Calculated properties

When CaAl₆ [#65] is calculated with DFT (r2SCAN), the net magnetic moment is 0.0 μB/atom.

We ran DFT (r2SCAN) on rock salt magnesium monosulfide and found that its density is 2.66 g/cm³, its energy above competing phases is -842 meV/atom and its cohesive energy is 4.01 eV/atom. Experimentally, MgS (Fm-3m) has a density of 2.68 g/cm³ (cubic, theoretical density) and a cohesive energy of 4.04 eV per atom (with the zero-point energy taken out).

We ran DFT (r2SCAN) on a native O interstitial (Oᵢ) in Cs₆Zn₂O₅ [#8] and found that its binding energy of one added O atom is 0.42 eV, its volume that one added O atom takes up is 6.9 Å³ and its change of the cell's net moment with one O atom added is 0.00 μB.

We ran the study of doping limits (r2SCAN, against HSE06's band edges) on BaH2 [P63/mmc] and found that its n-type doping limit below the conduction-band bottom is -0.44 eV, its p-type doping limit above the valence-band top is 1.75 eV and its higher doping limit is 1.75 eV.

We ran r2SCAN+rVV10 on PbTi2SnO6 [P4mm] and found that its formation energy is -2.6 eV/atom.

When HfTiN2 [I41/amd] (anion: N) is calculated with DFT (r2SCAN), the energy of hydrolysis to NH3 is -2.08 eV per H₂O.

We ran DFT (r2SCAN) on PbFCl-type lanthanum sulfofluoride and found that its density is 5.51 g/cm³, its energy above competing phases is -43 meV/atom and its cohesive energy is 6.05 eV/atom. As measured, it has a density of 5.54 g/cm³ (tetragonal PbFCl type, X-ray density).

When Lu2MgO4 [Fd-3m] is calculated with DFT (r2SCAN), the density is 7.70 g/cm³ and the cohesive energy is 6.58 eV/atom.

We ran r2SCAN ΔSCF with a full core hole on the HO-Si(CH₂)-O-Si-CCH dimer structure (ε = +2%) and found that its O 1s shift is 0.32 eV and its Si 2p shift of the right atom is 1.43 eV.

When Ni₃TiS₅ (0001) [#164] (treated as non-magnetic) is calculated with DFT-PBE, the surface energy is 0.0 J/m2.

We ran DFT (r2SCAN) on A15 trimolybdenum silicide (310) [#223] and found that its surface energy is 3.0 J/m2.

When LiTh₄Sb₂Te₃ [#166] (compare: mixture) is calculated with LDA against the same mixture, the energy in LDA above the mixture of its competing phases is 43 meV per atom.